1. VFe (space group No. 99): r²SCAN largest atomic moment 2.62 μB, magnetisation 0.00 T, size of the spin polarisation at Fermi level 0.0 %; vs measured: VFe (CsCl type, ordered, Pm-3m): ordered moment 1.14 μB (for Fe, approximate, derived from sublattice moments of 80% ordered sample); VFe (CuZn type, Pm-3m): saturation moment per atom 0.49 μB (0 K, ordered state)
2. ThZn$_2$ (space group No. 191): r²SCAN volume 21.4 Å³/atom; vs measured: volume 21.71 Å³/atom (diffraction)
3. CaNb$_2$B$_6$ (space group No. 191): GGA-PBE net moment 0.00 μB/atom
4. LiCo2O4 (space group P2/m): r2SCAN+U+rVV10 density 4.92 g/cm³, energy above competing phases 57 meV/atom